Calculated properties

| Crystal | Symmetry | System | measured | Functional | Remark | Result |
|---|---|---|---|---|---|---|
| Ni | Fm-3m | - | ordered moment = 0.6 μB (for Ni, reduced to saturation at 0 K) | DFT (PBE) | - | N(E) within ~0.2 eV of EF 1.609 states/eV per atom; mean magnitude of the group velocity on the Fermi surface 2.945 10⁵ m/s; spin polarisation in the vicinity of the Fermi level -79.35 %; largest on-site spin moment 0.676 μB |
| MoTaCN | P6̄m2 | - | - | DFT (PBE) | - | N(E) within ~0.2 eV of EF 0.477 states/eV per atom; mean magnitude of the group velocity on the Fermi surface 4.967 10⁵ m/s |
| NiCo | Pmmn | - | NiCo (Fm-3m): ordered moment = 1.8 μB (for Co, neutron diffraction) | DFT (PBEsol) | - | N(E) within ~0.2 eV of EF 1.044 states/eV per atom; mean magnitude of the group velocity on the Fermi surface 2.863 10⁵ m/s; spin polarisation in the vicinity of the Fermi level -72.67 %; largest on-site spin moment 1.753 μB |
| TiB | Pnma | - | - | LDA (VWN) | - | N(E) within ~0.2 eV of EF 0.508 states/eV per atom |
| ThCr2Si2-type Ru₂BaAs₂(101) surface | - | 11.9 Å film | - | DFT (PBE) | - | N(E) within ~0.2 eV of EF 0.679 states/eV per atom |
| PdFe(101̄0) surface | P6₃/mmc | 4.6 Å film | - | r2SCAN+rVV10 | - | N(E) within ~0.2 eV of EF 0.807 states/eV per atom; spin polarisation in the vicinity of the Fermi level -61.72 %; largest on-site spin moment 3.095 μB |
| hcp Fe(0001) surface | P6₃/mmc | 5.8 Å film | - | DFT (PBEsol) | doubtful | N(E) within ~0.2 eV of EF 1.244 states/eV per atom |
| TiMoN | I41md | - | - | r2SCAN+rVV10 | - | N(E) within ~0.2 eV of EF 0.686 states/eV per atom |
| Pd₃Ir(010) surface | P2₁/m | 7.7 Å film | - | DFT (PBEsol) | - | N(E) within ~0.2 eV of EF 1.648 states/eV per atom |
| Heusler Co₂FeGe(110) surface | - | 8.1 Å film | - | DFT (PBEsol) | - | N(E) within ~0.2 eV of EF 0.571 states/eV per atom; spin polarisation in the vicinity of the Fermi level -23.10 %; largest on-site spin moment 2.946 μB |
| fluorite-type CuAl₂(110) surface | - | 10.1 Å film | - | DFT (PBEsol) | doubtful | N(E) within ~0.2 eV of EF 0.323 states/eV per atom |
| Ni2GeSi | Pmn21 | (100) surface, 10.2 Å film | - | DFT (PBE) | - | N(E) within ~0.2 eV of EF 0.392 states/eV per atom |
| Ni₂PtFe₃ | Cmmm | - | - | DFT-LDA | - | N(E) within ~0.2 eV of EF 0.646 states/eV per atom; spin polarisation in the vicinity of the Fermi level -46.90 %; largest on-site spin moment 2.778 μB |
| W2GeSi3 | Cmmm | (010) surface, 4.0 Å film | - | DFT (PBEsol) | - | N(E) within ~0.2 eV of EF 1.041 states/eV per atom |
| ordered PtGe₀.₅Si₀.₅ | Pmc2₁ | - | - | DFT (PBEsol) | - | N(E) within ~0.2 eV of EF 0.236 states/eV per atom |
| Ta₃CN₂(010) surface | Amm2 | 9.1 Å film | - | rev-vdW-DF2 | - | N(E) within ~0.2 eV of EF 0.470 states/eV per atom |